At the r2SCAN level, CuNiCo2O4 [P2/m] shows an average DOS within approximately ±0.2 eV of the Fermi level of 0.308 states/eV per atom.
At the rVV10 level, CH6BF4N3 [R3m] (under 2 GPa) (remark: doubtful) shows a hole effective mass (harmonic mean over directions) of 3.016 m_0.
At the PBEsol level, α-cristobalite SiO2 [P41212] shows a mean atomic volume of 14.8 A^3/atom. As measured, it has a volume of 14.36 Å³/atom (301 K, diffraction).
At the TPSS level, Mn2FeGa3 [P4/mmm] (remark: doubtful) shows a theoretical band gap of 0.00 eV.
At the PET-OMat-S (machine-learned potential) level, SrCaCu2Al6 [Amm2] shows a wavenumber of the lowest-lying optical phonon at the Brillouin zone centre (negative if imaginary) of 96.77 cm⁻¹.
According to LDA, MgHgS2 [P3m1] has a hole effective mass (harmonic mean over directions) of 0.300 m_0, a Voigt–Reuss–Hill shear modulus of 13.51 GPa, a VRH Young's modulus of 37.85 GPa, an elastic stiffness constant C11 of 83.24 GPa and an elastic stiffness constant C12 of 58.04 GPa.
At the MACE-MPA-0 (machine-learned potential) level, MnNi5 [Cmmm] (remark: without LO-TO splitting) shows a highest phonon wavenumber at q = 0 (without LO–TO splitting) of 251 cm⁻¹.
According to M05-2X, Ba2ZrSnS6 [Pmn21] has a theoretical E_g (direct) of 4.695 eV.